When CrMoN2 [P-3m1] (+2.25% uniaxial strain along [1-100]) is calculated with PET-OMat-S (machine-learned potential), the E(ε) − E(0) is 4.188 meV atom⁻¹ and the uniaxial stress (tension positive) is 6.239 GPa.
When Ruddlesden–Popper Ba3O7Zr2 is calculated with PBEsol, the electron band mass is 0.51 mₑ.
We ran PBEsol on CsCl-type MgPd and found that its mass density is 6.979 g/cm³, its ⟨dNN⟩ is 2.724 Å, its a is 3.145 Å and its ⟨dNN⟩ (Pd site, 8-fold coordination) is 2.724 Å. In the lab, it shows a = 3.17 Å (B2).
We ran PBEsol on HgTe2Zn [P3m1, #156] (lattice parameters set to CdZnTe2 values) (remark: without LO-TO splitting) and found that its highest-frequency Γ mode without LO–TO splitting is 175 1/cm.
When Se5Te3W4 [P3m1, #156] (-1.5% [1-100] uniaxial strain) is calculated with LDA, the calculated band gap is 0.6 eV.
When GeNi8Si7 [Pm, #6] (+1% (100) biaxial strain) is calculated with PBEsol, the average volume per atom is 12 Å^3/atom.
We ran PBE on δ-MoN [P63mc] (+2.25% biaxial strain in the (0001) plane) and found that its mean density of states in a window of roughly ±0.4 eV centred on EF is 0.374 states/eV per atom.
We ran MACE-MPA-0 (machine-learned potential) on As4CdMg4Pd [Pm, #6] and found that its bulk modulus K is 56 GPa.
When NbO8Ti3 [Immm, #71] (-0.5% (001) biaxial strain) is calculated with PBEsol, the calculated band gap is 0.0 eV.
When WMoS2Se2 [P3m1] is calculated with GFN1-xTB (tight binding), the average volume per atom is 18 Å^3/atom.
We ran r²SCAN on AsGa3N4 [P3m1, #156] and found that its formation enthalpy is -0.1 eV/atom.
We ran GW (G₀W₀@PBE) on CaO6PbTi2 [P4mm, #99] and found that its calculated band gap is 3.8 eV.
We ran PBE on N5Ti2Zr3 [C2/m, #12] (-3% (100) biaxial strain) and found that its average volume per atom is 11 Å^3/atom.
When AgO2 [Fd-3m, #227] (lattice parameters set to CuO2 values) is calculated with PBEsol, the calculated band gap is 0.0 eV.
We ran LDA on Co2RhRu [P3m1, #156] and found that its formation enthalpy is 0.1 eV/atom.
When Ni5Pd3Si8 [Cm, #8] (-1.5% [001] uniaxial strain) is calculated with PET-OMat-S (machine-learned potential), the average volume per atom is 13 Å^3/atom.
When 3R-MoS2 [R3m] (+1% biaxial strain in the (0001) plane) is calculated with HSE06@PBE, the calculated band gap is 1.2 eV.
We ran PBE on RuW2 [P-3m1, #164] and found that its mean density of states in a window of roughly ±0.2 eV centred on EF is 1.278 states/eV per atom and its ⟨vF⟩ is 4.046 10⁵ m/s.
When Bi2NaNbO6 [P4mm, #99] is calculated with PBE, the a is 3.965 Å, the lattice constant c is 9.583 Å, the mass density is 6.943 g/cm³ and the ⟨dNN⟩ is 2.162 Å.
We ran LDA on fluorite hafnium oxide and found that its hole eff. mass (directional harmonic avg.) is 0.705 mₑ.
We ran PBEsol on rock salt lithium hydride and found that its mass density is 0.838 g/cm³, its ⟨dNN⟩ is 1.990 Å, its a is 3.979 Å and its ⟨dNN⟩ (Li site, 6-fold coordination) is 1.990 Å. Experiment gives it a density of 0.775 g/cm³ (fcc) and a = 4.1 Å.
We ran PBE on an atomically thin sheet of PbO (lead(II) oxide) (biaxially strained in plane by +3%) and found that its E_vac − E_CBM is 2.2 eV.
We ran PBEsol+D3(BJ) on Mg5S3Te2 [I-4m2, #119] (remark: doubtful: it relaxed to a cell whose proportions differ from the given one's by over 8%) and found that its hole eff. mass (directional harmonic avg.) is 0.848 mₑ.
We ran r²SCAN on cubic boron phosphide (-1.5% [111] uniaxial strain) (remark: without LO-TO splitting) and found that its highest-frequency Γ mode without LO–TO splitting is 841 1/cm. Measurements on unstrained BP (zinc blende, F-43m) find a highest zone-centre phonon of 794 cm⁻¹ (300 K, Raman scattering).